Computed values

NaCa$_{2}$HSiO$_{4}$ (space group P2$_{1}$)
functional: r2SCAN
ΔH$_{f}$: -2.6 eV atom⁻¹

KIF4 (space group C2/m)
functional: PBE0
volume: 21 Å3/atom

TlNbF$_{3}$ (space group Pm$\bar{3}$m)
functional: r2SCAN
mass per unit volume: 7.03 g/cc
E$_{hull}$ (compound itself excluded from the hull): 348 meV atom⁻¹
crystal binding energy relative to isolated atoms: 4.40 eV atom⁻¹

La$_{2}$CuTiO$_{6}$ (space group P2$_{1}$/m)
functional: r2SCAN
volume: 12 Å3/atom

V$_{2}$F$_{9}$ (space group R$\bar{3}$)
functional: r2SCAN+U
remark: the magnetic order is undecided
magnetic moment: 0.1 μB/atom

Tl2CrVCl6 (space group C2/m)
functional: r2SCAN
magnetic moment: 0.0 μB/atom

TlPdF$_{6}$ (space group P4$_{2}$/m)
functional: r2SCAN
largest atom-resolved magnetic moment: 0.62 Bohr magnetons
magnetisation μ$_{0M}$: 0.00 T
energy change from FM to the most stable non-FM ordering: -8 meV per magnetic atom

CrUS3 (space group Pnma)
functional: r2SCAN
volume: 20 Å3/atom
experimental value: volume 19.32 Å³/atom (diffraction)

vanadium(III) oxyfluoride (space group Pnma)
functional: r2SCAN+U
mass per unit volume: 3.97 g/cc
E$_{hull}$ (compound itself excluded from the hull): 23 meV atom⁻¹
experimental value: VOF (rutile, P42/mnm): density 4.41 g/cm³ (X-ray density, X-ray cell)

infinite-layer SrCuO2 (space group P4/mmm)
functional: r2SCAN
volume: 13 Å3/atom

MnZrF6 (space group R-3)
functional: r2SCAN+U
volume: 16 Å3/atom

Ba3PtCd5 (space group C2)
functional: r2SCAN
ΔH$_{f}$: -0.5 eV atom⁻¹

CsTlO$_{2}$ (space group R$\bar{3}$m)
functional: r2SCANh
volume: 18 Å3/atom

MnNi6Al (space group Fm-3m)
functional: r2SCAN
ΔH$_{f}$: -0.3 eV atom⁻¹

NiCoO$_{2}$ (space group R$\bar{3}$m)
functional: HSE06
volume: 9 Å3/atom

Cu$_{4}$Mn$_{7}$O$_{16}$ (space group P2/m)
functional: r2SCAN
mass per unit volume: 5.40 g/cc
crystal binding energy relative to isolated atoms: 4.77 eV atom⁻¹